First-principles data

Calculations on YScO3 (space group Imma) with vdW-DF3-opt1 yield a computed energy gap of 3.63 eV. As measured, YScO3 (amorphous) has a band gap of 6.0 eV (film).
With OFR2, we obtain for BaW2Se6 (space group C2/m) a computed energy gap of 0.55 eV.
Calculations on hexagonal AlZr$_{3}$ (space group #187) with HISS+SOC yield a computed energy gap of 0.00 eV. Experiment gives AlZr3 (Pm-3m) a band gap of 0 eV (a metal, no gap).
Calculations on Li3AgSi2O6 (space group P21) with CAM-B3LYP yield a computed energy gap of 7.05 eV.
With HSE06, we obtain for tetragonal ordered CaS$_{0.25}$Se$_{0.75}$ (space group #123) a computed energy gap of 3.09 eV.
Calculations on tetragonal Hf$_{2}$WCu (space group #123) (in the unit cell of Ti$_{2}$WCu) with LDA yield a computed energy gap of 0.00 eV.
Calculations on wurtzite CdSe (space group P63mc) (+2% biaxial strain in the (10-10) plane, other dimensions held) with HSE06 yield a computed energy gap of 1.38 eV. In the lab, unstrained CdSe (hexagonal, P63mc) shows a band gap of 1.7 eV.
Calculations on trigonal MgCd$_{4}$ZnS$_{6}$ (space group #156) with HSE06 yield a computed energy gap of 2.51 eV.
Calculations on Sr2ScO3H (space group I4mm) (on the lattice of Sr2AlO3H) with DD-r2SCANH yield a computed energy gap of 6.29 eV.
With HSE06, we obtain for tetragonal YCuOSe (space group #129) (at 7.5 GPa) a computed energy gap of 2.80 eV. In the lab, YCuOSe (P4/nmm) at ambient pressure shows an optical gap of 2.58 eV (polycrystal, bulk).
With DD-r2SCANH+SOC, we obtain for trigonal KAgPbF$_{6}$ (space group #149) a computed energy gap of 5.98 eV.
Calculations on InGaAlVAs4 (space group Pm) with r2SCAN0 (remark: doubtful: the step to a band edge, which was taken from another method's bands, may not hold here) yield a computed energy gap of 2.08 eV.
Calculations on trigonal ordered In$_{0.5}$Ga$_{0.25}$Al$_{0.25}$N (space group #156) (in the unit cell of Sc$_{2}$GaAlN$_{4}$) with r2SCAN yield a computed energy gap of 1.05 eV.
Calculations on Sr3Ga3Ge2SbO14 (space group P321) with TPSS yield a computed energy gap of 3.47 eV.
Calculations on V6MoW3 (space group Amm2) (on the lattice of Nb6MoW3) with PBEsol+DMFT yield a computed energy gap of 0.00 eV.
Calculations on tetragonal CaNbNO$_{2}$ (space group #108) (in the unit cell of SrNbNO$_{2}$) with vdW-DF3-opt1 yield a computed energy gap of 1.32 eV. When unstrained CaNbNO2 (alloy, Pnma) is measured, the band gap is 2.1 eV (optical absorption edge).
With PBEsol, we obtain for monoclinic Pb$_{2}$CdSn$_{3}$Se$_{6}$ (space group #12) (in the unit cell of Pb$_{2}$CdSn$_{3}$S$_{6}$) a computed energy gap of 0.00 eV.
With evGW@r2SCAN, we obtain for CaMgTl2Cl6 (space group R-3) a computed energy gap of 7.18 eV.
With r2SCAN, we obtain for trigonal La$_{3}$As$_{2}$Bi (space group #164) a computed energy gap of 0.00 eV.
With r2SCAN, we obtain for monoclinic Ca$_{5}$NbO$_{6}$ (space group #12) (remark: doubtful: a missing or small moment may come from starting with too little spin, or none) a computed energy gap of 0.00 eV.
With GW (G0W0 from r2SCAN), we obtain for monoclinic NaLiCdO$_{2}$ (space group #12) (+2.25% biaxial strain parallel to (001), zero out-of-plane strain) a computed energy gap of 2.53 eV.
With HSE06, we obtain for fluorite-type gold dialuminide ((111) biaxial strain, ε = -0.5%) a computed energy gap of 0.00 eV. Experiment gives unstrained AuAl2 (Fm-3m) a band gap of 0 eV (a metal, no gap).
Calculations on orthorhombic Ti$_{3}$Mn (space group #71) with AM05 yield a computed energy gap of 0.00 eV.
With HSE06+D3, we obtain for trigonal Li$_{2}$HfCl$_{6}$ (lithium hexachlorohafnate) (space group #162) a computed energy gap of 5.58 eV.